compound & space group & case & method & remark & atomic volume [Å^3/atom] & expt. \\
\hline
YCu$_7$O$_{12}$ & #204 & - & DFT-PBEsol & - & 9.4 & - \\
HfSeI$_2$ & #160 & - & DFT-HSE06 & - & 37.5 & - \\
C$_{10}$H$_8$N$_6$ & #14 & - & r2SCAN+D4 & - & 9.7 & volume 10.30 Å³/atom (288 K, diffraction) \\
Po$_3$AsP & #13 & biaxially strained by +0.75% in the (100) plane & SCAN+rVV10 & - & 28.4 & - \\
MgPt$_2$Ni & #123 & spin-unpolarized & DFT-PBEsol & - & 13.9 & - \\
ZnMoN$_2$ & #186 & - & DFT (LDA) & - & 10.1 & - \\
Sn$_6$SiC & #156 & - & GFN1-xTB (tight binding) & - & 26.4 & - \\
Co$_6$Rh & #12 & - & DFT-PBEsol & - & 11.1 & - \\
Co$_3$Ir & #156 & - & MACE-MPA-0 (machine-learned potential) & - & 12.1 & - \\
TiZr$_2$C$_2$ & #71 & - & DFT-PBEsol & - & 14.0 & - \\
Rb3TaSeTe3 & R3m & - & DFT (LDA) & - & 37.3 & - \\
In$_4$SnSb$_2$Se & #5 & - & DFT-r2SCAN & - & 34.3 & - \\
In2Ga3P5 & Cm & -1.2% uniaxial strain along [010] & GFN1-xTB (tight binding) & - & 23.5 & - \\
Fe$_5$CoPd$_3$Pt & #25 & - & DFT-PBEsol & - & 12.8 & - \\
U$_2$PdC$_2$ & #139 & - & MACE-MPA-0 (machine-learned potential) & - & 15.3 & - \\
Nb$_4$WSe$_{10}$ & #160 & biaxially strained by -1.5% in the (0001) plane & r2SCAN+rVV10 & - & 21.3 & - \\
Ba$_2$AlAgO$_4$ & #123 & - & DFT-r2SCAN & - & 15.7 & - \\
YNb$_2$Al$_4$ & #139 & - & DFT-PBEsol & - & 18.2 & - \\
carbon dioxide & #60 & - & r2SCAN+D3(BJ) & - & 13.8 & CO2 (Pa-3): volume 14.82 Å³/atom (150 K, diffraction) \\
SrMgZnSi2 & P4/nmm & - & PET-OMat-S (machine-learned potential) & - & 21.1 & - \\
Cu$_4$ZnSn & #12 & - & PET-MAD-S 1.6 (machine-learned potential) & doubtful: it relaxed to a cell whose proportions differ from the given one's by over 8% & 13.7 & - \\
Zr$_3$GeO$_8$ & #121 & pressurized to 3 GPa & MACE-MPA-0+D3(BJ) (machine-learned potential) & - & 11.1 & Zr3GeO8 (I-42m) at ambient pressure: volume 10.91 Å³/atom (diffraction) \\
InGaNSb & #156 & pressurized to 12 GPa & DFT-r2SCAN & - & 17.7 & - \\
C26H10N4O4 & P-1 & - & r2SCAN+rVV10 & - & 10.6 & - \\